{"compound": "Y2MoWO8", "space_group": "C2", "method": "r²SCAN", "V/N [Å3/atom]": 12.1}
{"compound": "orthorhombic Pt₂Pd₂Zn", "space_group": "Immm", "method": "PET-OMat-S (machine-learned potential)", "V/N [Å3/atom]": 15.1}
{"compound": "rhombohedral CaGeF₆", "space_group": "R3̄m", "method": "PBEsol+D3", "V/N [Å3/atom]": 11.5}
{"compound": "tetragonal LiLa₂AuO₂Te₂", "space_group": "P4̄m2", "method": "HISS", "V/N [Å3/atom]": 21.7}
{"compound": "monoclinic carbon dioxide", "space_group": "C2", "system": "biaxially strained by -1% in the (001) plane", "method": "GGA-PBEsol", "V/N [Å3/atom]": 9.0, "experimental value": "unstrained CO2 (Pa-3): volume 14.82 Å³/atom (150 K, diffraction)"}
{"compound": "orthorhombic Ta₂NbAsP₂", "space_group": "Amm2", "system": "uniaxial [001] strain of -2%", "method": "r²SCAN", "V/N [Å3/atom]": 16.2}
{"compound": "orthorhombic CsRbLi₂Br₄", "space_group": "Amm2", "method": "MS1", "V/N [Å3/atom]": 34.0}
{"compound": "monoclinic Cd₂Hg₂ZnSTe₄", "space_group": "Cm", "method": "Stillinger-Weber (force field)", "V/N [Å3/atom]": 30.7}
{"compound": "CdI2-type nickel dioxide", "method": "r²SCAN+D3(BJ)", "V/N [Å3/atom]": 9.7}
{"compound": "rhombohedral GaInS₂", "space_group": "R3̄m", "method": "TM", "V/N [Å3/atom]": 20.3}
{"compound": "InGa3P4", "space_group": "P3m1", "system": "-2.4% biaxial strain in the (10-10) plane", "method": "r²SCAN", "V/N [Å3/atom]": 20.9}
{"compound": "monoclinic SnSi₂Ge₃", "space_group": "Cm", "method": "GFN1-xTB (tight binding)", "V/N [Å3/atom]": 24.5}
{"compound": "monoclinic dicopper tin trisulfide", "space_group": "Cc", "system": "pressure: 6 GPa", "method": "PET-MAD-S 1.6 (machine-learned potential)", "V/N [Å3/atom]": 18.6, "experimental value": "Cu2SnS3 (Cc) at ambient pressure: volume 20.06 Å³/atom (293 K, diffraction)"}
{"compound": "MnCo4Al2In", "space_group": "Pmmm", "method": "SevenNet-l3i5 (machine-learned potential)", "V/N [Å3/atom]": 12.8}
{"compound": "MgCu2SiS2TeSe", "space_group": "P1", "method": "GGA-PBEsol", "V/N [Å3/atom]": 21.0}
{"compound": "rhombohedral Ga₇NSb₆", "space_group": "R3m", "method": "r²SCAN", "V/N [Å3/atom]": 26.4}
{"compound": "Rb2Ca2SbBi", "space_group": "P4mm", "system": "+1.5% uniaxial strain along [100]", "method": "r²SCAN+D4", "V/N [Å3/atom]": 42.0}
{"compound": "rhombohedral Zn₂Al₃GaO₈", "space_group": "R3̄m", "method": "MACE-MPA-0 (machine-learned potential)", "V/N [Å3/atom]": 10.0}
{"compound": "Sr2Ru2NiIrAs4", "space_group": "C222", "method": "HISS", "V/N [Å3/atom]": 19.3}
{"compound": "orthorhombic RbKBr₂F₂", "space_group": "Cmcm", "method": "optB88-vdW", "V/N [Å3/atom]": 25.1}
{"compound": "orthorhombic TiTa₂Ru", "space_group": "Immm", "method": "HSE", "V/N [Å3/atom]": 16.3}
{"compound": "rhombohedral YLiO₂", "space_group": "R3̄m", "method": "r²SCAN", "V/N [Å3/atom]": 15.0, "experimental value": "YLiO2 (P21/c): volume 12.87 Å³/atom (diffraction)"}
{"compound": "orthorhombic Hg₄Se₃S", "space_group": "Amm2", "system": "pressure: 4 GPa", "method": "GGA-PBEsol", "V/N [Å3/atom]": 27.4}
{"compound": "In3GaP2Sb2", "space_group": "C2", "system": "+1% biaxial strain in the (100) plane", "method": "MACE-MPA-0 (machine-learned potential)", "V/N [Å3/atom]": 29.4}
{"compound": "rhombohedral BaIrGe₂", "space_group": "R3̄m", "method": "HSE12s", "V/N [Å3/atom]": 22.9}
{"compound": "tetragonal B₃N₂P", "space_group": "I4̄m2", "system": "pressure: 3 GPa", "method": "PET-MAD-S 1.6 (machine-learned potential)", "V/N [Å3/atom]": 7.5}
{"compound": "hexagonal Ba₂LiAuAs₂", "space_group": "P6̄m2", "method": "r²SCAN", "V/N [Å3/atom]": 27.4}
{"compound": "tetragonal BaSr₂Ca₃", "space_group": "P4/mmm", "method": "GGA-PBEsol", "V/N [Å3/atom]": 46.8}
{"compound": "RbIn4I5", "space_group": "I4/m", "method": "r²SCAN", "V/N [Å3/atom]": 44.1}
{"compound": "monoclinic Si₂STe₃", "space_group": "Cm", "method": "HSE06+D3(BJ)", "V/N [Å3/atom]": 29.8}
{"compound": "monoclinic AlB₅P₅As", "space_group": "Pm", "method": "r²SCAN+SOC", "V/N [Å3/atom]": 13.4}
{"compound": "rhombohedral lead(II) selenide", "space_group": "R3̄m", "method": "BEEF-vdW", "remark": "doubtful: it relaxed to a cell whose proportions differ from the given one's by over 8%", "V/N [Å3/atom]": 36.7, "experimental value": "PbSe (Fm-3m): volume 28.67 Å³/atom (298 K, diffraction)"}